Calculations on BaNiAl4 (Cmcm) with r2SCAN meta-GGA yield a rigidity modulus of 48 GPa and an elastic modulus of 114 GPa.
With r2SCAN meta-GGA, we obtain for Mg2SeS (No. 115) a cell volume per atom of 24 Å³/atom.
Calculations on the (103) surface of BeSiSb2 (No. 122) with r2SCAN+rVV10 (remark: may be polar) yield a surface energy γ of 1.1 J/m^2.
With HSE06 hybrid DFT, we obtain for tetragonal InTe (I4/mcm) a theoretical E_gap of 0.1 eV. Experiment gives it a band gap of 0.22 eV (polycrystal, optical absorption).
With py-sc-fermi, on r2SCAN's energies with HSE06's band edges, we obtain for Ti4SnO10 (No. 2) a Fermi energy EF above the valence band maximum at 300 K of 0.81 eV and a log10 of the free hole concentration in cm⁻³ at 300 K of 6.2.
Calculations on Sr3CaS4 (No. 65) with HSE06 hybrid DFT yield a theoretical min. direct gap of 3.43 eV and a theoretical Eg^SOC of 3.40 eV.
Calculations on InGe2SbTe5 (No. 156) with r2SCAN+rVV10 yield a cell volume per atom of 30 Å³/atom.
Calculations on Li4SiS4 (lithium orthothiosilicate) (No. 63) with r2SCAN+rVV10 yield a cell volume per atom of 18 Å³/atom.
Calculations on Hf4NiGa (No. 124) with DFT (PBEsol) yield a magnetization M of 0.0 Bohr magnetons per atom.
Calculations on IrSbSe4 (No. 12) with r2SCAN meta-GGA yield a rigidity modulus of 20 GPa and an elastic modulus of 48 GPa.
Calculations on Ba16Al31AsO64 (No. 1) with r2SCAN meta-GGA yield a magnetization M of 0.0 Bohr magnetons per atom.
With r2SCAN+rVV10, we obtain for La4Bi3Br (No. 139) a B0 of 53 GPa.
Calculations on Hf4N3 (No. 160) with r2SCAN meta-GGA yield a mass density of 13.57 g cm⁻³, an E_compound − E_competing phases of 53 meV atom⁻¹, an atomisation energy per atom of 7.39 eV per atom and a density of states at the Fermi level of 0.38 per eV per atom.
Calculations on RbMn4S8 (No. 166) with r2SCAN meta-GGA (remark: the magnetic order is undecided) yield a max. atomic moment of 3.47 μ_B, a saturation magnetic polarisation Js of 0.18 T, a Fermi-level spin polarization magnitude of 44 % and a lowest energy among non-FM spin configurations, referenced to FM of -14 meV per magnetic atom.
Calculations on MgPt2 (No. 141) with r2SCAN meta-GGA yield a formation enthalpy of -0.7 eV per atom.
With r2SCAN+U, we obtain for CoSb2O6 (cobalt antimonate) (No. 162) a lowest antisite pair formation energy of 3.25 eV.